Computed values

PBEsol run on Cu2Sb-type MnAlGe (100), 7.7 Å thick finished: total magnetic moment per atom = 0.8 μ_B/atom
PBE+D3(BJ) run on Bi3Sb3Se4Te5 (P1, triclinic), neutral antisite bismuth on the tellurium sublattice (BiTe) (next to 1 Bi and 2 Sb), supercell size: 30 atoms, reference: pure elements finished: formation energy = 0.5 eV
PBEsol run on ZrTiSi2, (010)-oriented slab, ~14 Å thick, indexed on the ordered crystal's axes, outermost Zr replaced by Ta finished: calculated energy gap = 0.0 eV
PBEsol run on InAs, (110)-oriented slab, thickness ≈ 9 Å, Sb substituted for the outermost As finished: electron affinity = 3.8 eV
PBEsol run on ZrTaCN (11-20) (R3m, rhombohedral), 9.6 Å thick (remark: doubtful: it includes the strain energy of another functional's geometry) finished: surface energy σ = 3.0 J/m²
PBE+D3(BJ) run on Ga3AlAs4 (010) (Cm, monoclinic), 10.2 Å thick finished: ionization potential (IP) = 5.2 eV
PBEsol run on ZnHfO3 (R3c, rhombohedral) finished: average volume per atom = 11 Å3/atom
PET-MAD-S 1.6 (machine-learned potential) run on TiTaVSi6 (P2) finished: average volume per atom = 14 Å3/atom
LAK run on Al4As3P (P-43m) finished: average volume per atom = 23 Å3/atom
LDA run on β-Si3N4, selenium-on-nitrogen substitution (SeN) (site 2 of 2), substitution level 1/16 (remark: doubtful: it includes the strain energy of another functional's geometry) finished: ΔE_sub = 7.4 eV
revPBE run on BaFe2P2 (I4/mmm), (100) surface, 7.6 Å film (remark: doubtful) finished: E_vac − E_F = 3.7 eV
MACE-MPA-0+D3(BJ) (machine-learned potential) run on CdMnSe2 (R3m, rhombohedral) finished: average volume per atom = 27 Å3/atom
LDA run on ThAl2 (Fd-3m), Ge substituting for Al, 1 in 16 (remark: doubtful: it includes the strain energy of another functional's geometry) finished: ΔE_sub = -0.2 eV
PBE run on CdZnSSe (P3m1, trigonal), phosphorus-on-sulfur substitution (PS), substitution level 1/9 finished: calculated widest gap in the density of states around E_F = 1.048 eV, calculated ε(lowest unoccupied) − ε(highest occupied) = 0.000 eV; vs experiment: Cd0.5Zn0.5S0.5Se0.5 (wurtzite, P63mc): band gap 2.43 eV (film, 300 K, optical transmission)
LDA run on MnP-type NiSi (Pnma, orthorhombic) (remark: doubtful: it includes the strain energy of another functional's geometry) finished: formation energy from the elements = -0.6 eV per atom; vs experiment: formation enthalpy -20.5 kcal/mol (298 K)
HSEsol run on SnSSe (P3m1, trigonal), atomically thin sheet, number of layers: 1 finished: calculated smallest valence-to-conduction band gap at the same k-point = 2.082 eV
optB88-vdW run on CoNiCu (Imm2) finished: total magnetic moment per atom = 0.7 μ_B/atom
PET-OMAD-S (machine-learned potential) run on ScAuGe (P63mc, hexagonal), neutral gold vacancy (VAu), supercell size: 36 atoms, reference: pure elements finished: formation energy = 1.2 eV
PBE run on AgGaO2 (P3m1), (11-20) surface, 4.6 Å film (remark: doubtful: it includes the strain energy of another functional's geometry) finished: surface energy σ = 0.2 J/m²
PBEsol run on PrCoMnSi2 (100) (I-4m2, tetragonal), 4.0 Å thick finished: surface energy σ = 1.9 J/m²
LDA run on InGa2Al2As5 (11-20) (R3m, rhombohedral), 8.1 Å thick finished: electron affinity = 4.1 eV
HSE06@PBE run on zinc-blende BN (110), 5.1 Å thick finished: calculated energy gap = 4.1 eV; vs experiment: bulk BN (cubic, F-43m): band gap 6.5 eV
rVV10 run on Cu (Fm-3m), Ag substituting for Cu, 1 in 27 finished: mean density of states in a window of roughly ±0.4 eV centred on E_F = 0.284 states/eV per atom
HSE06 run on SnPb3S2Se2, sheet (remark: doubtful: the step to a band edge, which was taken from another method's bands, may not hold here) finished: electron affinity = 2.9 eV